Simulation summary

- Pd₂BaP₄ in I4/mmm, tetragonal: r²SCAN, for the best-conducting or the mean polarisation energy of the lowest plasmon for the best-conducting or the mean polarisation 14.06 eV
- Ca₃Na₇K₂O₄ in R-3m, rhombohedral: r²SCAN density 1.70 g/cm³, cohesive energy 3.03 eV/atom, states at Fermi level 0.403 per eV per atom
- Ga₄Ta in Im-3m, cubic: GGA-PBEsol volume 21.4 Å³ per atom
- HgBrF in Pmmn, orthorhombic: r²SCAN electronic permittivity by r2SCAN 4.03
- GaPdLi in Pnma, orthorhombic: r²SCAN volume 14.0 Å³ per atom
- SnSc₂P in R-3m, rhombohedral: r²SCAN energy of formation -1.16 eV per atom
- KBiI₄O₁₂ in Pnc2, orthorhombic: r²SCAN+rVV10 computed band gap 3.10 eV
- Tl₂Pd₃Se₂ in R-3m, rhombohedral: r²SCAN resistivity at 300 K of a square wire 8 nm wide in r2SCAN 104.1 μΩ cm
- kononovite (NaMgSO₄F): r²SCAN computed band gap 6.70 eV
- ReNaO₃ in Pm-3m, cubic: GGA-PBEsol density 7.56 g/cm³, states at Fermi level 0.30 per eV per atom
- Heusler MnCo₂Si: r²SCAN volume 10.9 Å³ per atom [observed: volume 11.09 Å³/atom (diffraction)]
- BaSnF4 in P4/nmm: rev-vdW-DF2, at 0 K, by one route spontaneous polarisation 0.0 μC/cm²